Simulation summary

[TASK] Ge₂As₂Te₅ in P-3m1, Ge-site Re, with 12.5% rhenium (remark: doubtful: the moment doesn't fit the electron count, so bands are partly filled on this k-mesh): computed energy gap between occupied and unoccupied states = 0.000 eV
[HSE06] tetragonal LaVO4 in I41/amd, W substituting for V, 12.5% W: computed widest band gap in the vicinity of the Fermi level = 4.394 eV, computed energy gap between occupied and unoccupied states = 0.000 eV [observed: undoped LaVO4 (monoclinic monazite, P21/c): band gap = 3.5 eV (powder)]
[r2SCAN+rVV10] germanium monosulfide in P3m1, 2D form, 2 layers thick (remark: doubtful): valence band maximum below the vacuum level = 6.48 eV [observed: GeS (orthorhombic (GeS-type, Pnma)): ionisation energy = 5.7 eV (photoemission)]
[PET-OMat-S (machine-learned potential)] Pb₄Sn₄Se₃Te₅ in Cm: modulus of rigidity (Hill average) = 15.78 GPa, E_Hill = 40.34 GPa, polycrystalline Poisson's ratio ν (Hill average) = 0.279
[HSE06+D3(BJ)] ZrIBr2 in Amm2, Cl substituting for I, 1 in 8: computed widest band gap in the vicinity of the Fermi level = 0.923 eV, computed energy gap between occupied and unoccupied states = 0.771 eV
[r2SCAN-L] Ta₄AlC₃ MAX phase, Ta-site Au (6-fold site), with 3.12% gold: DOS near EF (about ±0.4 eV) = 0.294 states/eV per atom
[SevenNet-l3i5+D3(BJ) (machine-learned potential)] GaBNP in C2/m, 2D form, 1-layer: cleaving energy = 0.71 J m⁻²
[r2SCAN+rVV10] LuCo2Ge2 in I4/mmm, (100) surface, 3.9 Å film: work function Φ = 4.52 eV
[HSE06] La₂SnO(1 0 0) slab in P4/nmm, film thickness 9.4 Å: DOS near EF (about ±0.2 eV) = 0.231 states/eV per atom
[PBEsol] NbRh, (001)-cut slab, about 11 Å thick, with tantalum in place of the outermost niobium: average distance from each atom to its closest neighbor = 2.642 Å, thickness excluding van der Waals radii = 9.100 Å, shortest interatomic distance between a substituted site and the remainder of the film = 2.610 Å
[HSE06] InGa₂AlSb₄ in P-42m, neutral In vacancy, 32-site supercell, all Δμ = 0 relative to the elemental phases (remark: doubtful: it includes the strain energy of another functional's geometry): energy of formation = 3.21 eV
[r²SCAN] Mg4Ag3Ge in R-3m, neutral Ag vacancy (14-fold site), 32-atom cell: average nearest-neighbor outward relaxation at the defect site = -0.027 Å, maximum displacement of a host atom from its unrelaxed position = 0.162 Å